optB86b-vdW gives SnInCl3 (R-3, rhombohedral) a volume of 30.4 Å³/atom.
r2SCAN gives PtSiSb (P21/c) a volume of 19.7 Å³/atom. Measurements on PtSiSb (Pbca) find a volume of 18.99 Å³/atom (diffraction).
r2SCAN+rVV10 gives HgRb2Br2F2 (I4/mmm, tetragonal) a volume of 25.9 Å³/atom.
HSE06 predicts that SnNa2TeO6 (R-3, rhombohedral) has a volume of 11.5 Å³/atom. Experiment gives SnNa2TeO6 (P21/c) a volume of 11.35 Å³/atom (diffraction).
r2SCAN gives LaBa2AsO6 (Fm-3m, cubic) a volume of 14.9 Å³/atom.
r2SCAN+rVV10 predicts that SnRb2As2 (Ibam, orthorhombic) has a volume of 35.9 Å³/atom. Experiment gives it a volume of 36.15 Å³/atom (diffraction).
HSE06+D3 gives InTlI2 (R-3m, rhombohedral) a volume of 40.5 Å³/atom.
r2SCAN predicts that ZnK2GeO4 (I-4, tetragonal) has a volume of 15.1 Å³/atom.
r2SCAN+D4 predicts that ZrTe3 (zirconium tritelluride) (P21/m, monoclinic) has a volume of 29.9 Å³/atom. In the lab, it shows a volume of 28.95 Å³/atom (293 K, diffraction).
r2SCAN+rVV10 predicts that Sn3AgSbTe5 (R3m, rhombohedral) has a volume of 30.3 Å³/atom.
HSE06 gives Mg3ZnO4 (I4/mmm) a volume of 9.4 Å³/atom.
r2SCAN predicts that GePS (Cmcm, orthorhombic) has a volume of 24.1 Å³/atom.
r2SCAN predicts that LaNbO4 (lanthanum niobate) (P21/c, monoclinic) has a volume of 13.8 Å³/atom. Experimentally, LaNbO4 (C2/c) has a volume of 13.95 Å³/atom (diffraction).
r2SCAN+rVV10 gives CrF6 (chromium hexafluoride) (R-3, rhombohedral) a volume of 12.0 Å³/atom.
r2SCAN predicts that LaZnPO (P4/nmm) has a volume of 18.1 Å³/atom.
r2SCAN predicts that CsTaWO6 (Ima2) (no spin) has a volume of 15.7 Å³/atom.